Simulation summary

monoclinic Tb18RuOs35Si36 [C2]; r2SCAN; D_calc: 11.75 g/cm3; E_hull (compound itself excluded from the hull): 0 meV/atom; DOS at the Fermi level: 0.49 per eV per atom
monoclinic CaZn2Te3 [Cc]; r²SCAN+rVV10; shear modulus: 10 GPa; modulus of elasticity: 27 GPa
tetragonal Ti4VSi3 [I4/mcm], (301) slab; r2SCAN; E_surf: 2.38 J/m²
4H-Ge, S at a substitutional site; the study of a defect in HSE06 (with r²SCAN's lattice and size correction); HSE06 donor ionization energy: 0.25 eV; HSE06-calculated depth ΔE of the deepest defect level from the closer of Ec and Ev: 0.25 eV
orthorhombic NbIrGe [Pnma], (101) slab; r2SCAN; E_surf: 2.18 J/m²
Mn16Rh15AuSi16 [Cm]; r2SCAN; highest magnetic moment on any atom: 3.81 μ_B; Js: 1.06 T; abs(P(EF)): 24 %; lowest energy among non-FM spin configurations, referenced to FM: 20 meV per magnetic atom
RhSn2 [I4/mcm], no spin; r2SCAN; ΔHf: -0.36 eV/atom
monoclinic Cu2In2TeS3 [C2], (110) slab; r2SCAN; E_surf: 0.42 J/m²
cubic Co17Ni12 [I-43m], (110) slab; r2SCAN; meta-GGA (r2SCAN) adsorption energy for *O: -0.81 eV
zinc-blende InP [F-43m], interstitial H; r²SCAN+rVV10 (remark: may include the filling of a band); single-atom hydrogen binding energy in the host: -1.66 eV
monoclinic Sr17Cu18AgP18 [C2], (11-1) slab; r2SCAN; E_surf: 0.99 J/m²
Bi2InSe4 [R-3m]; optB88-vdW; net magnetization: 0.00 μB per atom
tetragonal Tl24CdZn7Cl40 [I-4m2], (101) slab; r2SCAN; E_surf: 0.17 J/m²
triclinic Li2Mn3O7 [P-1]; r²SCAN+U; ΔHf: -2.02 eV/atom
NdMn3V4O12 [Im-3], (211) surface; r2SCAN; E_surf: 1.40 J/m²
orthorhombic MgCdSe2 [Pna2_1]; r²SCAN+rVV10, without spin-orbit coupling, at 300 K; electron effective mass for density of states calculations: 0.18 m_0; density of states effective mass of holes mdh: 2.59 m_0
MoN2 [P-6m2], F on N's site; the study of a defect (r²SCAN, against HSE06's band edges); energy of formation of the defect with the Fermi energy at the gap centre, in the growth limit that favours it: 3.88 eV
Hf2MoC3 [P-3m1], dilute Ni solute; r2SCAN; nickel heat of solution: 1.38 eV; dissolution energy of nickel at saturation: 1.44 eV; change in supercell volume due to one Ni atom: 7.3 Å^3
CuHgAuSnTe4 [I-4]; r²SCAN+rVV10; compression modulus: 52 GPa
cubic CdZn3Te4 [P-43m]; r²SCAN+rVV10 (remark: no self-trapped carrier was found); STH binding energy: 0.00 eV
rhombohedral Pt3Ag2 [R-3m]; r2SCAN (remark: the magnetic order is undecided); highest magnetic moment on any atom: 0.24 μ_B; Js: 0.00 T; abs(P(EF)): 0.00 %; lowest energy among non-FM spin configurations, referenced to FM: -2 meV per magnetic atom
LiVSi2O6 [P21/c]; r²SCAN+U; ΔHf: -2.90 eV/atom
SrNiO3 [Pm-3m]; r2SCAN; highest magnetic moment on any atom: 0.82 μ_B; Js: 0.25 T; abs(P(EF)): 76 %; lowest energy among non-FM spin configurations, referenced to FM: 38 meV per magnetic atom
As4S3 [R-3m]; r²SCAN+rVV10; ΔHf: -0.05 eV/atom
tetragonal Eu4Sb2O [I4/mmm]; r2SCAN; calculated band gap: 0.00 eV
orthorhombic CaMgSi [Pnma], (112) slab; PBEsol; E_surf: 0.95 J/m²
SmInS3 [Pmc21]; the study of doping limits (r²SCAN, against HSE06's band edges); E_CBM − E_pin for n-type doping: -0.02 eV; p-type pinning energy relative to the VBM: 0.13 eV
triclinic Pt2Cu13 [P-1]; r2SCAN; V/N: 12.1 Å³/atom
cubic Mn2FeSi [F-43m], (110) slab; PBEsol; E_surf: 3.03 J/m²
orthorhombic Cu2MgSiS4 [Pmn2_1]; r²SCAN+rVV10; calculated band gap: 2.23 eV [observed: band gap = 3.2 eV (powder, UV/Vis/NIR diffuse reflectance)]
cubic HgFe2O4 [Fd-3m], (111) slab; r²SCAN+U+rVV10; E_surf: 1.56 J/m²
tetragonal Zn2GeTe4 [I-4], (100) slab; r²SCAN+rVV10; E_vac − E_VBM: 4.96 eV